Simulation summary

Within HSE, a (110) surface slab of Cs2NaTiBr6 (around 8 angstroms thick, outermost bromine swapped out for iodine) is found to have a theoretical E_gap of 2.4 eV. Hf2RuSi2 in C2/m, monoclinic was studied in HISS, where its theoretical E_gap equals 0.0 eV. Rh2Pd13 in P-1, triclinic was studied in HSE, where its theoretical E_gap equals 0.0 eV. Li4H16As3PC4O12 in P1 was studied in r2SCAN+D3(BJ) (remark: doubtful: the cell isn't fully relaxed), where its theoretical E_gap equals 5.4 eV. CsClF2 in C2/m, monoclinic was studied in HISS+SOC, where its theoretical E_gap equals 6.6 eV. Within WC, YSc4(110) in I4/m, tetragonal (20.7 Å thin film) is found to have a theoretical E_gap of 0.0 eV. Experiment gives SrCrO4 (P21/c) a band gap of 2.44 eV (powder, UV-visible diffuse reflectance). Within HSE, SrCrO4 in I41/a, tetragonal is found to have a theoretical E_gap of 4.0 eV. BaGeAs in P-6m2, hexagonal was studied in DFT-LDA, where its theoretical E_gap equals 0.0 eV. A freestanding sheet of Hf2VSe3Te3 in Cm, monoclinic (N = 2 layers) was studied in HSE06+D3(BJ), where its theoretical E_gap equals 0.0 eV. Within rev-vdW-DF2, CdHgSe2(010) in Cm, monoclinic (10.8 Å thin film) is found to have a theoretical E_gap of 0.7 eV. Mo4Cr9 in R-3m, rhombohedral was studied in HSE, where its theoretical E_gap equals 0.0 eV. Li3Hg2In3S8 in P-4, tetragonal was studied in HSE, where its theoretical E_gap equals 2.4 eV. CaFe2SiP(100) in I4mm, tetragonal (3.9 Å thin film) was studied in HSE (remark: doubtful), where its theoretical E_gap equals 0.5 eV. ScPd2Cu(100) in I4/mmm, tetragonal (10.1 Å thin film) was studied in HSE, where its theoretical E_gap equals 0.0 eV. Within r²SCAN, UBiTe in P4/nmm, tetragonal is found to have a theoretical E_gap of 0.0 eV. WPt5(100) in Cmmm, orthorhombic (7.8 Å thin film) was studied in HSE, where its theoretical E_gap equals 0.0 eV. W6Ni7 in R-3m, rhombohedral was studied in vdW-DF3-opt1, where its theoretical E_gap equals 0.0 eV. Within HISS+SOC, Sn4OF6(010) in P212121, orthorhombic (10.7 Å thin film) is found to have a theoretical E_gap of 4.6 eV. In experiments on bulk GeO2 (rutile, P42/mnm), the band gap is 4.68 eV. GeO2(001) in C2/m, monoclinic (6.0 Å thin film) was studied in HSE, where its theoretical E_gap equals 4.7 eV. Within r²SCAN, Mg3HfPd4(110) in P4/mmm, tetragonal (11.5 Å thin film) is found to have a theoretical E_gap of 0.0 eV. Within HSE, orthorhombic Ba2SiO4 in Pnma, orthorhombic is found to have a theoretical E_gap of 6.5 eV. Mn2FeCoC4 in C2 was studied in PBEsol+DMFT, where its theoretical E_gap equals 0.0 eV. Experimentally, Ca3N2 (α, anti-bixbyite, Ia-3) has a band gap of 1.55 eV. Ca3N2 in C2/m, monoclinic was studied in HSE12s, where its theoretical E_gap equals 2.4 eV. Within HSE, the (110) surface of Hf4Mn in I4/m (10.9 Å film) is found to have a theoretical E_gap of 0.0 eV.